Within GGA-PBEsol, Ta2W2Ge3Si5 (space group Pm) (+2.4% uniaxial strain along [001]) is found to have a DOS near EF (about ±0.4 eV) of 0.267 states/eV per atom, an E_strain of 10.41 meV per atom and an axial stress under uniaxial loading (tensile positive) of 9.321 GPa.

RuNiPt2 (space group P4/mmm) was studied in PET-OMat-S (machine-learned potential), where its lowest zone-centre optic mode frequency (negative when imaginary) equals 106.3 cm-1.

Within GGA-PBEsol, YSc2InN4 (space group I-4m2) is found to have a computed band gap of 0.67 eV.

Ge2PbSn (space group P-4m2) (biaxially strained by -1.5% in the (110) plane) was studied in GGA-PBEsol, where its E_strain equals 3.321 meV per atom and its average in-plane stress (tensile positive) equals -1.141 GPa.

Within PBE+D3(BJ), HfSSe (space group P3m1) ([1-100], [11-20] shear strain component = +1.5%) (remark: without LO-TO splitting) is found to have an ω_max(Γ) of 305 cm-1.

A sheet of MoTe2 (+3.6% biaxial strain in its plane) was studied in PET-OMat-S (machine-learned potential), where its lowest zone-centre optic mode frequency (negative when imaginary) equals 110.9 cm-1.

C2SiZr (space group P3m1) (biaxially strained by +1% in the (0001) plane) was studied in GGA-PBE, where its V/N equals 13.6 Å3/atom.

Within r2SCAN+rVV10, CdGe2MgO4 (space group P4mm) (remark: doubtful) is found to have an orientationally averaged effective hole mass (harmonic average) of 1.608 m₀.

CdO (space group Fm-3m) was studied in GGA-PBE, where its V/N equals 13.5 Å3/atom. In experiments on it, the volume is 12.95 Å³/atom (diffraction).

Within r²SCAN, Ge2LuNi2 (space group I4/mmm) is found to have a V/N of 15.4 Å3/atom.

Within LDA, NbS2Se2W (space group P3m1) is found to have a V/N of 18.9 Å3/atom.

rocksalt AlN (biaxially strained by -1.6% in the (111) plane) was studied in MEAM (force field) (remark: without LO-TO splitting), where its ω_max(Γ) equals 499 cm-1. When AlN (F-43m) is measured, the highest zone-centre phonon is 646 cm⁻¹ (film, infrared spectroscopic ellipsometry).

Within PET-MAD-S 1.6 (machine-learned potential), CPRbTi2 (space group P4mm) (remark: without LO-TO splitting) is found to have an ω_max(Γ) of 531 cm-1.

Within GFN1-xTB (tight binding), AlB3N4 (space group Imm2) (at a pressure of 4.5 GPa) is found to have a lowest zone-centre optic mode frequency (negative when imaginary) of -323.8 cm-1.

Within PBE+D3(BJ), Se4TiZr (space group P2/m) (ε_biax = +1% in the (100) plane, all other strains zero) is found to have a mean NN distance of 2.594 Å, a distance from selenium to the closest atom in its first coordination shell of 2.578 Å and a largest Se–ligand distance in the first coordination shell of 2.672 Å.

Within GW (G0W0@PBE), MoO6W (space group Amm2) (at a pressure of 6 GPa) is found to have a computed smallest valence-to-conduction band gap at the same k-point of 2.400 eV.

Within GGA-PBEsol, CaBe2Ge2-type Ni2P2Th (biaxially strained by +2.25% in the (100) plane) is found to have a DOS near EF (about ±0.2 eV) of 0.450 states/eV per atom, an E_strain of 11.38 meV per atom and an average in-plane stress (tensile positive) of 5.345 GPa.

Within GGA-PBE, NbMo3 (space group R-3m) is found to have a V/N of 16.4 Å3/atom.

Within GGA-PBE, AsFeMn (space group P-62m) (at a pressure of 6 GPa) is found to have a DOS near EF (about ±0.2 eV) of 0.524 states/eV per atom, a spin polarization ratio near the Fermi energy of -66.04 % and a max. atomic spin moment ms of 2.897 μ_B. Experimentally, AsFeMn (tetragonal, P4/nmm) at ambient pressure has an ordered moment of 3.6 μB (for Mn, 290 K).

Within LDA, CdMgTe4Zn2 (space group Cm) is found to have a conduction-band effective mass of 0.08 m₀.

Within rigid-ion Morse (force field), Mg5ZnO6 (space group C2/m) (-1.2% biaxial strain in the (001) plane) is found to have an E_strain of 2.954 meV per atom and an average in-plane stress (tensile positive) of -4.304 GPa.

Within LDA, Bi4TeSe3 (space group R-3m) (+2% biaxial strain in the (0001) plane, other dimensions held) is found to have a DOS near EF (about ±0.2 eV) of 0.559 states/eV per atom, an E_strain of 11.22 meV per atom and an average in-plane stress (tensile positive) of 3.035 GPa.

Within RPBE, Cd3S2Se (space group P-3m1) is found to have a density of states at the Fermi level of 0.066 states/eV per atom.

Within GFN1-xTB (tight binding), SiGe (space group P21) is found to have a ΘD (elastic) of 372.1 K.